Task: estimate the LDA result for In3Ga3SeS2Te3 (space group P1) (remark: doubtful: it relaxed to a cell whose proportions differ from the given one's by over 8%).
Answer: volume 26.2 Å³ per atom

Task: estimate the GGA-PBEsol result for intermetallic Sc2TiZn6 (space group P6/mmm).
Answer: formation energy -0.31 eV atom⁻¹

Task: estimate the r2SCAN+rVV10 result for In6NP4As (space group R3) ((0001) plane strained biaxially by -1%) (remark: doubtful: the gap is so narrow that the bands may be crossed or inverted).
Answer: calculated band gap E_g 0.09 eV

Task: estimate the HSE result for beryllium mercury tin arsenide (BeHgSn2As4) (space group I-42m).
Answer: volume 24.9 Å³ per atom

When unstrained Ag (Fm-3m) is measured, the density is 10520 kg/m³ (293 K, 99.9% purity).
Q: What does r²SCAN give for hcp silver ((11-20) plane strained biaxially by +1%)?
A: The mass per unit volume is 10.24 g/cm³, the nearest-neighbor distance averaged over all atoms is 2.860 Å, the shortest Ag–X distance (X in the first shell) is 2.860 Å, the longest Ag–neighbour distance in the first coordination sphere is 2.943 Å and the (11-20) out-of-plane strain is -0.908 %.

When BaCu3O4 (Cmmm) is measured, the volume is 14.97 Å³/atom (diffraction).
Task: estimate the BEEF-vdW result for BaCu3O4 (space group Cmmm).
Answer: volume 15.8 Å³ per atom

Task: estimate the GGA-PBEsol result for iron germanide (Fe9Ge) (space group C2/m) (at p = 5 GPa).
Answer: volume 10.8 Å³ per atom

Experiment gives unstrained CoAl (CsCl type, Pm-3m) a = 2.85 Å. Experiment gives unstrained CoAl (Pm-3m) a density of 6.04 g/cm³.
Q: What does r²SCAN give for B2 cobalt aluminide ((111) plane strained biaxially by +2%)?
A: The cell parameter a is 2.854 Å, the mass per unit volume is 6.142 g/cm³, the nearest-neighbor distance averaged over all atoms is 2.426 Å, the shortest Co–X distance (X in the first shell) is 2.426 Å, the longest Co–neighbour distance in the first coordination sphere is 2.486 Å and the (111) out-of-plane strain is -0.788 %.

Task: estimate the GGA-PBEsol result for intermetallic Nb4CuGa (space group I422).
Answer: C33 286.4 GPa, C44 119.0 GPa, Poisson's ratio (Hill) 0.284, isotropic aggregate V_P 6.008 km/s, v_t (polycrystal) 3.299 km/s and elastic-constant Debye temperature T_D 432.9 K

Q: What does PBEsol+SOC give for intermetallic HfTiMoCo (space group P4mm) (cell parameters taken from HfTiMoPt)?
A: The density of states within about 0.2 eV of the Fermi energy is 0.994 states/eV per atom, the largest local spin magnetic moment μ_spin is 0.655 Bohr magnetons and the largest orbital moment magnitude on any atom is 0.055 Bohr magnetons.

Task: estimate the PET-MAD-S 1.6 (machine-learned potential) result for BaGaSiF (space group P4/nmm).
Answer: volume 21.9 Å³ per atom

Task: estimate the GGA-PBEsol result for rubidium lanthanum fluoride (RbLaF4) (space group P4/mmm) (remark: doubtful).
Answer: orientationally averaged effective hole mass (harmonic average) 2.705 m0

Q: What does MACE-MPA-0 (machine-learned potential) give for MgCd2ZnO4 (space group R3m) (+5.4% shear strain between [0001] and [11-20])?
A: The lowest zone-center optical phonon frequency (negative if imaginary) is 28.34 cm^-1.

Q: What does SOGGA give for D03 Ta3W?
A: The density of states within about 0.2 eV of the Fermi energy is 1.002 states/eV per atom and the ⟨v_F⟩ is 6.454 10⁵ m/s.

Task: estimate the HISS result for La3As2Se (space group Immm).
Answer: volume 29.1 Å³ per atom

Task: estimate the mBEEF result for yttrium manganese silicide (YMnSi) (space group P4/nmm).
Answer: volume 18.4 Å³ per atom

Task: estimate the HISS result for intermetallic AgInSn2 (space group P4/mmm).
Answer: C13 47.25 GPa, C33 48.49 GPa, C44 13.51 GPa, Poisson's ratio (Hill) 0.412, isotropic aggregate V_P 2.823 km/s and v_t (polycrystal) 1.093 km/s

Q: What does GAM give for Y2PtTe (space group R-3m)?
A: The volume is 28.3 Å³ per atom.

Task: estimate the HSE06+D3 result for SiSSe (space group Ima2) ((010) biaxial strain, ε_∥ = +2%, ε_⊥ = 0).
Answer: lowest zone-center optical phonon frequency (negative if imaginary) 45.58 cm^-1

Task: estimate the SG4 result for indium gallium phosphide (InGa2P3) (space group P3m1) ((0001) plane strained biaxially by -1.6%).
Answer: volume 21.2 Å³ per atom

Q: What does GGA-PBEsol give for intermetallic ZrGa2Al (space group P4/mmm)?
A: The C33 is 174.3 GPa, the C44 is 57.36 GPa, the Drude plasma energy ħω_p averaged over directions is 7.208 eV, the ω_p (basal plane) is 7.311 eV, the free-carrier plasma energy in the c direction is 6.998 eV and the ρ_0λ averaged over transport directions is 8.816 10⁻¹⁶ Ω m².

Task: estimate the GGA-PBEsol result for Zn4SSe2Te (space group I-42m).
Answer: orientationally averaged effective hole mass (harmonic average) 0.259 m0, arithmetic mean of the Voigt and Reuss shear moduli 28.78 GPa, Young's modulus (Voigt–Reuss–Hill average) 75.04 GPa, C11 87.86 GPa and C12 51.33 GPa

Task: estimate the TM result for Ba4SSe3 (space group P4/mmm).
Answer: volume 35.1 Å³ per atom

Task: estimate the HSE result for Ca2Au3Ga (space group Cm).
Answer: volume 22.2 Å³ per atom